Within DFT-PBEsol, SiC [P3m1] is found to have a volume of 11 Å³/atom. In experiments on SiC (R3m), the volume is 10.33 Å³/atom (diffraction).
CsCl-type AuTi was studied in DFT-PBE, where its stiffness matrix element C12 equals 126.7 GPa, its stiffness matrix element C44 equals 66.73 GPa, its largest local spin magnetic moment μ_spin equals 0.725 Bohr magnetons and its νH equals 0.384. Experiment gives AuTi (Pmma) an ordered moment of 0.15 μB (for Ti, at 2 K, by neutron diffraction, on a polycrystal).
PbAgLi2 [F-43m] was studied in DFT-r2SCAN, where its volume equals 19 Å³/atom. When PbAgLi2 (F-43m) is measured, the volume is 18.61 Å³/atom (diffraction).
GaIn2AsSb2 [Imm2] (biaxially strained by +3.6% in the (010) plane) was studied in DFT-r2SCAN, where its a equals 4.580 Å, its b equals 13.08 Å, its length of lattice vector c equals 6.483 Å, its mass density equals 5.284 g/cm3, its mean nearest-neighbour (NN) spacing equals 2.669 Å and its min. In–1NN distance equals 2.677 Å.
Within MACE-MPA-0 (machine-learned potential), La2Li2Si3O10 [I4/mmm] is found to have a volume of 11 Å³/atom.
MgZnO2 [P3m1] was studied in revPBE (remark: doubtful: it includes the strain energy of another functional's geometry), where its energy difference ΔE relative to Cmmm (form 1) equals -17.99 meV per atom.
Within mBJ, Mg2Zn3SeTe4 [R3m] is found to have a conduction-band effective mass of 0.23 m_e.
CdCuW2O8 [P2] was studied in PET-OMAD-S (machine-learned potential), where its volume equals 12 Å³/atom.
Nb6TiN7 [R-3m] was studied in DFT-PBEsol, where its N(E) within ~0.4 eV of EF equals 0.463 states/eV per atom.
SrFI [P4/nmm] was studied in DFT-PBEsol, where its mass density equals 4.946 g/cm3, its mean nearest-neighbour (NN) spacing equals 2.790 Å, its a equals 4.211 Å, its length of lattice vector c equals 8.842 Å and its average of the 13 shortest interatomic distances from the I site equals 3.770 Å. When it is measured, a = 4.253, c = 8.833 Å (PbFCl type).
GeBi3SbTe7 [P3m1] (biaxially strained by -2.25% in the (0001) plane) was studied in HSE06@PBE, where its computed smallest valence-to-conduction band gap at the same k-point equals 0.723 eV.
Within optB88-vdW, Al2GaPAs2 [P3m1] (biaxially strained by +2.25% in the (0001) plane, cell otherwise fixed) is found to have a computed smallest valence-to-conduction band gap at the same k-point of 0.706 eV.
Within rev-vdW-DF2, HgPNI2 [Amm2] (at 3 GPa) is found to have a volume of 27 Å³/atom.
hexagonal MoTe2 (at 0.5 GPa) was studied in rev-vdW-DF2, where its relative volume change equals -1.308 %.
Within PET-OMAD-S (machine-learned potential), Al8Cu4Y [I4/mmm] is found to have a volume of 15 Å³/atom.
RuTiSr2O6 [I4/m] (biaxially strained by +1.6% in the (001) plane, cell otherwise fixed) was studied in DFT-PBEsol, where its strain energy Es equals 7.886 meV per atom and its mean in-plane stress σ∥ (positive = tensile) equals 6.679 GPa.